Computed values

W3Mo3Cr2N8 in P3m1 / MS-PBEl / density of states within about 0.4 eV of the Fermi level: 0.484 states/eV per atom
CoAg3Ti4 in C222 / DFT-r2SCAN / formation energy: 0.17 eV per atom
monoclinic Au₃In₂Pd in No. 12, (100) surface plane, t_film = 5.9 Å / DFT-HSE06 (remark: doubtful: the k-mesh, or the interpolation on it, may be too coarse) / work function: 4.38 eV
wurtz-stannite Cu₂HgS₄Si, Te_Si defect, 1 of 4 replaced / DFT-r2SCAN / lattice constant a: 7.651 Å / lattice constant b: 6.539 Å / lattice constant c: 6.364 Å / mean distance from the doped site to its 4 nearest neighbours: 2.573 Å / change in volume per atom: 3.547 %
rhombohedral CoIrNiRh in No. 160 / DFT-HSE06 / computed band gap: 0.00 eV
monoclinic CGe₂Si₉ in No. 8, Si_Ge× defect (site 1 of 2), relative to the pure elements, supercell of 48 atoms / PET-OMAD-S (machine-learned potential) / formation energy: -0.19 eV
tetragonal ordered In₀.₂Ga₀.₈P₀.₆As₀.₄ in No. 119, O_As defect, 1 of 6 replaced / DFT-r2SCAN / computed widest gap near the Fermi level: 0.961 eV / computed gap between filled and empty levels: 0.000 eV
trigonal As₂Cd₂Ra in No. 164, (11-20) surface plane, t_film = 6.8 Å / TM (remark: doubtful: it includes the strain energy of another functional's geometry) / surface energy: 0.62 J/m²
tetragonal Ag₂La₃Zn in No. 123, (101) surface plane, t_film = 10.6 Å / DFT (LDA) / work function: 3.27 eV
CdMgZn3O5 in P1 / DFT-r2SCAN / density: 5.426 g/cm³ / mean distance to the nearest neighbour: 1.991 Å / lattice constant a: 4.682 Å / lattice constant b: 5.690 Å / lattice constant c: 5.705 Å / mean distance from Zn to its 4 nearest neighbours: 1.982 Å
tetragonal FeGe₃V₄ in No. 140 / DFT-PBEsol / transverse speed of sound in a polycrystal: 3.729 km/s / elastic Debye temperature: 524.4 K
monoclinic Al₄As₃Ga₂Sb₃ in No. 6, V_Al× defect (site 3 of 4), relative to the pure elements, supercell of 24 atoms / DFT-r2SCAN (remark: doubtful) / formation energy: 2.41 eV
trigonal InSe₃Sn in No. 162, freestanding sheet, layer count 1 / r²SCAN+D3(BJ) / cleavage energy: 0.26 J/m²
monoclinic LaO₄Ta in No. 14, Sc_Ta defect, 1 of 4 replaced / DFT-PBEsol / computed widest gap near the Fermi level: 3.490 eV / computed gap between filled and empty levels: 0.000 eV
orthorhombic AlCaGaZn₂ in No. 44, (100) surface plane, t_film = 12.2 Å / MACE-MPA-0 (machine-learned potential) / surface energy: 0.91 J/m²
trigonal Al₃CuY₂ in No. 156 / PET-OMat-S (machine-learned potential) / formation energy: -0.46 eV per atom
Sc2ZnN in Cmcm / r²SCAN+D3(BJ) / density of states within about 0.2 eV of the Fermi level: 0.433 states/eV per atom
monoclinic NbS₄Se₂Sn₂ in No. 12 / r²SCAN+D3(BJ) / formation energy: -0.68 eV per atom
tetragonal Ge₃LaRu in No. 107, (100) surface plane, t_film = 4.4 Å / BLYP (remark: doubtful: it includes the strain energy of another functional's geometry) / surface energy: 0.62 J/m²
rhombohedral Al₃Hf₂Rh in No. 166, Au_Rh defect, 1 of 4 replaced / PET-OMat-S (machine-learned potential) / substitution energy: 0.80 eV
rutile O₂V in No. 136, (110) surface plane, t_film = 9.6 Å / HSE12s / magnetic moment: 0.33 μB per atom
ThCuAsO in P4/nmm / BEEF-vdW / density of states within about 0.4 eV of the Fermi level: 0.061 states/eV per atom
tetragonal ordered Mg₀.₂₅Zn₀.₇₅S in No. 121, Au_Mg defect, 1 of 4 replaced / DFT (LDA) / computed widest gap near the Fermi level: 1.552 eV / computed gap between filled and empty levels: 0.000 eV; vs experimental value: Mg0.25Zn0.75S (alloy, P63mc): band gap = 3.95 eV (film, 300 K, optical transmission)
WPt3Ni in C2/c / DFT-PBEsol / volume: 14.2 Å³ per atom
orthorhombic AlPd₂ in No. 62, (100) surface plane, t_film = 8.1 Å / DFT-HSE06 / density of states within about 0.2 eV of the Fermi level: 0.318 states/eV per atom
monoclinic ordered Ba₀.₅Sr₁.₅CuSi₂O₇ in No. 8 / DFT-r2SCAN (remark: doubtful) / hole mass (harmonic mean over directions): 2.279 m_e
Ta4W3Mo in Pmmm, neutral Ta vacancy (next to 8 W), 32-atom cell / rev-vdW-DF2 (remark: doubtful: the average over energy may be far from the value at the Fermi level itself, and can even change the other way) / density of states within about 0.4 eV of the Fermi level: 0.814 states/eV per atom
Co2FeSi in Fm-3m, Ir substituting for Co, 1 in 16 / DFT-r2SCAN / lattice constant a: 5.631 Å / mean distance from the doped site to its 8 nearest neighbours: 2.496 Å / change in volume per atom: 1.680 %
monoclinic AsGeHgP in No. 9 / DFT-HSE06 / formation energy: -0.02 eV per atom
rhombohedral Ca₄IrO₆ in No. 167, La_Ca defect (8-fold site), 1 of 16 replaced / DFT-PBEsol / net spin moment of the cell: 3 μB / largest spin moment on one atom: 0.400 μB
rhombohedral ordered AlP₀.₄As₀.₂Sb₀.₄ in No. 160, (11-20) surface plane, t_film = 4.1 Å / DFT-HSE06 / surface energy: 0.54 J/m²
orthorhombic SeTeU in No. 62, (110) surface plane, t_film = 7.3 Å / vdW-DF2 / magnetic moment: 0.67 μB per atom